DFT results

Experimentally, NiMnSb (F-43m) has a = 5.945 Å (295 K, powder X-ray diffraction).
Task: estimate the rev-vdW-DF2 result for half-Heusler NiMnSb in F-43m.
Answer: a-axis lattice constant 5.875 Å

Q: What does HSE06 give for tetragonal KHF₂ (remark: the highest of several in any direction)?
A: The νLO(Γ) is 1711 1/cm.

Q: What does r2SCAN+D4 give for A15 SnV₃ in Pm-3n (remark: in its own antiferromagnetic order)?
A: The magnetic moment per atom is 0.00 Bohr magnetons per atom.

In the lab, ZnAs2 (P21/c) shows a volume of 23.29 Å³/atom (diffraction).
Q: What does vdW-DF-cx give for monoclinic ZnAs₂ (zinc arsenide) in P2₁/c?
A: The mean atomic volume is 23.1 Å³/atom.

In experiments on CsSbSe2 (P21/c), the volume is 35.65 Å³/atom (diffraction).
Q: What does LAK give for CsSbSe2 in P21/c?
A: The mean atomic volume is 39.2 Å³/atom.

As measured, HoIr (Pm-3m) has a formation enthalpy of -161 kJ/mol (298 K, high temperature calorimetry).
Task: estimate the PBE result for HoIr in Pm-3m.
Answer: ΔEf -0.84 eV atom⁻¹

In the lab, Fe5Eu3O12 (Ia-3d) shows a volume of 12.20 Å³/atom (diffraction).
Task: estimate the HSE06+D3 result for EuIG (Fe₅Eu₃O₁₂).
Answer: mean atomic volume 11.9 Å³/atom

As measured, Tm2ZnS4 (Pnma) has a band gap of 3.6 eV (olivine type).
Task: estimate the B3LYP result for Tm2ZnS4 in Pnma (on the r2SCAN structure) (remark: 4f levels left out).
Answer: theoretical direct band gap 3.76 eV

In experiments on EuK2GeSe5 (P21/c), the band gap is 1.84 eV (monoclinic).
Task: estimate the r2SCAN0 result for monoclinic EuK₂GeSe₅ in P2₁/c.
Answer: theoretical Eg 2.99 eV

In the lab, TiFeO3 (R-3) shows a formation enthalpy of -1232 kJ/mol, or -2.5538 eV/atom (ilmenite, 298 K).
Q: What does r2SCAN+U give for ilmenite (TiFeO₃)?
A: The ΔEf is -2.59 eV atom⁻¹.

In experiments on Pd2Si (P-62m), the Debye temperature is 337 K (calorimetric, low-temperature specific heat).
Q: What does vdW-DF3-opt2 give for hexagonal Pd₂Si?
A: The longitudinal sound velocity is 5.24 km s⁻¹, the shear wave velocity is 2.36 km s⁻¹ and the θ_Debye is 319 K.

When TlCl (Pm-3m) is measured, the smallest direct gap is 3.42 eV.
Task: estimate the r2SCAN result for TlCl in Pm-3m.
Answer: theoretical direct band gap 2.53 eV

Q: What does PBEsol give for cubic Cu₃CdTi₄O₁₂ (copper cadmium titanium oxide) in Im-3 (remark: of the electrons alone, at long wavelengths)?
A: The index of refraction is 3.44 and the optical anisotropy Δn is 0.000.

Task: estimate the revPBE+D3 result for CsCl-type CuY.
Answer: mean atomic volume 19.8 Å³/atom

As measured, Cu4O3 (I41/amd) has a band gap of 1.5 eV (film, optical absorption).
Task: estimate the r2SCAN result for paramelaconite (Cu₄O₃).
Answer: theoretical Eg 0.60 eV

As measured, NdTe2 (P4/nmm) has a band gap of 0.48 eV.
Q: What does rev-vdW-DF2 give for tetragonal NdTe₂ (neodymium telluride) in P4/nmm (remark: 4f levels left out)?
A: The theoretical Eg is 0.00 eV.